compound	symmetry	system	theory	calculated bandgap [eV]	measured
AlB2	P6/mmm	(11-20) surface, 6.0 Å film	LDA	0.00	-
SeSn3Te2(10-10) surface	#164	15.1 Å thick layer	PW91	0.15	-
tetragonal SrHfO3	I4/mcm	-	HSE06@PBE	5.89	SrHfO3 (cubic perovskite, Pm-3m): band gap 6.1 eV
AlCuSe2	#38	-	rev-vdW-DF2	0.00	AlCuSe2 (chalcopyrite, I-42d): band gap 2.67 eV
Fe3Mn	#187	-	PW91	0.00	-
Cd2Zn3S4Te	R3m	(11-20) surface, 6.1 Å film	PBE	1.76	-
C2SiZr(11-20) surface	#156	8.3 Å thick layer	PBE	0.00	-
ordered AlAs0.5Sb0.5(11-20) surface	#156	6.3 Å thick layer	PBEsol	0.52	-
ordered Hg0.5Mg0.5Te(11-20) surface	#160	9.2 Å thick layer	HSE06@PBE	1.98	-
HfO6Sr2Zr	#124	-	r2SCAN	4.43	-
HfSi	P63/mmc	(10-10) surface, 13.0 Å film	PBEsol	0.00	-
Al2Co3Cu3(10-10) surface	#166	4.7 Å thick layer	PBEsol	0.00	-
Ge2HfO16SiSn4	#69	-	mBJ	3.01	-
CsLaNF	R3m	-	PBE0@PBE	3.25	-
Ge2SeTe	P21/m	sheet, 2 layers	r2SCAN+rVV10	0.97	-
In3P2Sb	Imm2	(010) surface, 6.4 Å film	r2SCAN	0.32	-
Al2As3In2P(010) surface	#8	8.2 Å thick layer	HSE06@PBE	1.86	-
S4Se2Sn2Ti	#8	atomically thin sheet, 1-layer	rVV10	0.23	-
Al5As6In2P	#8	-	optB88-vdW	0.95	-
CoNi2	P-3m1	-	PBEsol	0.00	-
NbO4W	#14	-	HSE06	0.00	-
PtCdInZn	P4mm	-	PBEsol	0.00	-
Al2PAs	R3m	(11-20) surface, 13.8 Å film	HSE06@PBE	1.57	-
CdCl2-type Cl2Co	-	atomically thin sheet, thickness of 3 layers	LDA+U	1.64	Cl2Co (R-3m): band gap 3.9 eV (film, 1 layer, scanning tunnelling spectroscopy at low temperature)
As2Ga3Sb(010) surface	#44	18.5 Å thick layer	HSE06@PBE	1.07	-
Sb2Te3	#166	-	r2SCAN+D3(BJ)	0.00	band gap 0.3 eV (rhombohedral)
AlB2Ga3P6	#6	-	PBE	0.84	-
MoSSe	#164	atomically thin sheet, 1-layer	vdW-DF-cx	1.69	MoSSe (P3m1): optical gap 1.68 eV (film, 1 layer, photoluminescence)
Bi4ClI3S4	#6	-	HSE06@PBE	2.38	-
InGaN2	P3m1	(11-20) surface, 5.0 Å film	HSE06@PBE	1.63	In0.5Ga0.5N (alloy, wurtzite, P63mc): band gap 1.75 eV (film, 295 K, optical absorption)
rock-salt KCl	Fm-3m	(001) surface, 9.4 Å film	PBE0@PBE	6.99	bulk KCl (Fm-3m): band gap 8.7 eV (single crystal, direct)
Ni3Te8V	#12	atomically thin sheet, 1-layer	HSE06	0.00	-